1. Cl4 Cu2 K1 Tl1(010) (I222, orthorhombic), 7.4 Å thick: DFT-HSE06 (remark: doubtful: the cells may differ in a second way, such as a distortion that only some of them made, so their differences needn't come from the stated change) calculated band gap 4.01 eV
2. Y2ZrZn3 (P-3m1), (10-10) surface, 4.2 Å film: DFT-HSE06 calculated band gap 0.00 eV
3. NbAu4 (I4/mmm), (101) surface, 11.4 Å film: r2SCAN+SOC calculated band gap 0.00 eV
4. Cd3 S5 Zn2, (100)-oriented slab, roughly 8 Å in thickness, a {110} face of the cubic parent, outermost sulfur substituted with selenium: DFT-HSE06 calculated band gap 2.66 eV
5. Au1 In2 Pd1, (110)-oriented slab, ≈12-Å-thick layer: HISS calculated band gap 0.00 eV
6. Cl1 F3 Pd1 Rb2 (Amm2, orthorhombic): DFT-r2SCAN calculated band gap 1.95 eV
7. Cd2P3I (C2/c), (010) surface, 9.3 Å film: DFT-r2SCAN calculated band gap 0.37 eV [observed: bulk Cd2P3I (C2/c): band gap = 1.74 eV (powder)]
8. Mg1 N2 Sn1, (100)-oriented slab, t_film ≈ 9 Å, surface ∥ parent {10-10}_hex, Pb replacing the outermost Sn: HSE12 calculated band gap 0.80 eV
9. YbIn3, (111) film, about 8 Å thick, with Pb for the outermost In: DFT-HSE06 calculated band gap 0.00 eV
10. Al1 Mn1 Si1 (Pnma, orthorhombic): DFT-HSE06 calculated band gap 1.99 eV
11. Ba1 Cl2 H1 (P2/m, monoclinic): DFT-PBEsol calculated band gap 5.48 eV
12. TeSe2 (R-3m), sheet, 3 layers: optPBE-vdW calculated band gap 0.28 eV
13. Ac2 Mg1 O4 (I4/mmm, tetragonal): DFT (LDA) calculated band gap 2.38 eV
14. Ti2V10CrMo3 (Pmmm): HISS calculated band gap 0.00 eV
15. CsAlC2O6 (P-1): HSE12 calculated band gap 6.95 eV
16. Ag4 Ge1 S6 Si1 (Cm, monoclinic): DD-r2SCANH calculated band gap 2.09 eV